compound; space group; system; theory; remark; highest zone-center phonon [cm-1]; observed
double perovskite Ba2YNbO6; -; +5.4% shear deformation between [110] and [001]; PBEsol; "doubtful; without LO-TO splitting"; 804; unstrained Ba2YNbO6 (Fm-3m): highest zone-centre phonon = 806 cm⁻¹ (powder, Raman)
δ-NbN; -; -; PBE; without LO-TO splitting; 373; -
scandium lanthanum boride Sc3LaB; Pm-3m, #221; -; WC; without LO-TO splitting; 425; -
lanthanum bismuth iron oxide LaBiFe2O6; R32, #155; -; SevenNet-0 (machine-learned potential); without LO-TO splitting; 577; -
lutetium bismuth scandium oxide LuBiSc2O6; P4/mmm, #123; -; MACE-MPA-0 (machine-learned potential); without LO-TO splitting; 786; -
Ga3AlAs4; Amm2; at 6 GPa; GFN1-xTB (tight binding); without LO-TO splitting; 372; -
cubic KNbO3; -; -0.75% (110) biaxial strain; SevenNet-0+D3(BJ) (machine-learned potential); without LO-TO splitting; 490; unstrained KNbO3 (cubic, Pm-3m): highest zone-centre phonon = 826 cm⁻¹ (710 K, LO3 mode, IR reflectance)
hafnium tungsten nitride HfWN; Cm, #8; -; PET-MAD-S 1.6 (machine-learned potential); without LO-TO splitting; 652; -
HfTiO4; P21/c; +2% uniaxial strain along [100], other dimensions held; PET-MAD-S 1.6 (machine-learned potential); without LO-TO splitting; 776; -
HfZrO3S; Pmm2; -; MACE-MPA-0+D3(BJ) (machine-learned potential); without LO-TO splitting; 594; -
niobium zirconium oxide Nb3ZrO8; I-42m, #121; -; MACE-MPA-0 (machine-learned potential); without LO-TO splitting; 583; -
cobalt hafnium silicide Co2HfSi2; I4/mmm, #139; ε_[001] = +0.8%, uniaxial; PBEsol; without LO-TO splitting; 529; -
Mn-Fe-Co compound Mn3Fe9Co4; Pmmm, #47; -; MEAM (force field); without LO-TO splitting; 297; -
Fe-Co-Ni compound FeCoNi2; Fm-3m, #225; -; MACE-MPA-0 (machine-learned potential); without LO-TO splitting; 223; -
C; -; atomically thin sheet, in-plane εxx = εyy = +1.6%; r2SCAN; without LO-TO splitting; 1505; -
ordered HgS0.5Se0.5; P-4m2, #115; -; MACE-MPA-0 (machine-learned potential); without LO-TO splitting; 202; -
scheelite ThGeO4; -; -; r2SCAN; without LO-TO splitting; 774; -
InGa3Te2Se2; P3m1; -; LDA; without LO-TO splitting; 291; -
Cs3HI2; P4/mmm; -; PET-OMat-S+D3(BJ) (machine-learned potential); without LO-TO splitting; 494; -
ordered In0.5Al0.5Sb; R3m, #160; +0.75% (0001) biaxial strain; PBEsol; without LO-TO splitting; 305; -
sodium lanthanum titanium oxide NaLaTi2O6; P4/mmm, #123; -; MACE-MPA-0 (machine-learned potential); without LO-TO splitting; 781; -
B1 CsCl; -; ε_[110] = +1%, uniaxial; PBEsol; without LO-TO splitting; 98; CsCl (Pm-3m): highest zone-centre phonon = 101 cm⁻¹ (film, far-infrared transmission)
SiGe; R3m; -; PBEsol; without LO-TO splitting; 475; Si0.5Ge0.5 (diamond-type random alloy, Fd-3m): highest zone-centre phonon = 490 cm⁻¹ (film, 300 K, Raman scattering)
Cd2GeSiO6; R3; -; r2SCAN; without LO-TO splitting; 746; -
MgZnO2; P3m1; -; MACE-MPA-0+D3(BJ) (machine-learned potential); without LO-TO splitting; 525; -
ordered Sn0.5Ge0.5O2; I-4m2, #119; uniaxial strain ∥ [001]: +2.4%, transverse dimensions constant; PET-OMAD-S (machine-learned potential); without LO-TO splitting; 766; -
Ga-Al compound GaAl2; P-3m1, #164; -2.4% (0001) biaxial strain; PET-OMat-S (machine-learned potential); without LO-TO splitting; 251; -
InGaPAs; R3m; +1.5% uniaxial strain along [0001], other dimensions held; r2SCAN; without LO-TO splitting; 314; -
Li-Ca-Mg compound LiCaMg2; P4/mmm, #123; +3.6% (001) biaxial strain; PBE; without LO-TO splitting; 275; -
MgPbS2; Pmmn; +2% uniaxial strain along [100], other dimensions held; PBEsol; without LO-TO splitting; 263; -
scandium niobium oxide ScNbO4; P-4m2, #115; -; MACE-MPA-0 (machine-learned potential); without LO-TO splitting; 613; -
wurtzite ZnO; P63mc, #186; ε_[0001] = +1.2%, uniaxial; CHGNet 0.3.0 (machine-learned potential); without LO-TO splitting; 484; unstrained ZnO (P63mc): highest zone-centre phonon = 551.7 cm⁻¹ (single crystal, 10 K, inelastic neutron scattering)